Simulation summary

Crystal, Symmetry, Method, Remark, Theoretical E_g [eV], expt.
tetragonal ZnGa2SnP4, #121, HSE06, -, 2.04, -
I-Cu2WSe4, -, HSE06, -, 2.05, -
rock-salt BaPo, -, HSE06, -, 2.10, -
orthorhombic SiS, #36, DD-RSH-CAM, -, 1.01, -
monoclinic NaSi2As3, #9, DD-RSH-CAM with spin-orbit coupling, -, 1.05, -
trigonal Cu4Ge2HI4Br, #164, HSE06+D3, -, 0.21, -
Mg3WN4, Pmn21, HSE06, -, 4.83, -
Li2BaW2O8, C2/c, HSE06, -, 6.60, -
tetragonal CuHgCdInS4, #82, HSE06, -, 1.10, -
rhombohedral Sn5Te6, #166, r²SCAN, -, 0.00, -
orthorhombic K2AuAl3Te6, #72, HSE06, -, 1.57, -
hexagonal CaZnSi, #194, r²SCAN, -, 0.00, -
tetragonal Ag4AsSe4Cl, #82, HSE06, -, 1.03, -
tetragonal ordered In0.5Al0.5S, #140, TASK, -, 0.50, -
rhombohedral Si(BO3)F, #146, r²SCAN, -, 6.94, -
triclinic Zn(OH)2·H2O, #1, DD-r2SCANH with spin-orbit coupling, -, 7.83, -
tetragonal GeWO4, #113, r2SCANh, -, 1.00, -
monoclinic Tm4B6O15, #15, HSE06, 4f levels left out, 7.51, -
hexagonal Ta2NbC2N, #194, r²SCAN, -, 0.00, -
CdTe2, Pnnm, HSE06, -, 0.48, "CdTe2 (Pa-3): band gap 1.08 eV (film, indirect gap)"
tetragonal Sn5PoTe4, #87, HSE06, -, 0.08, -
Sb2TeSe2, R3m, HSE06, -, 0.65, -
cubic CoNi, #221, r²SCAN, -, 0.00, -
MgCN2, R-3m, DD-r2SCANH, -, 6.59, -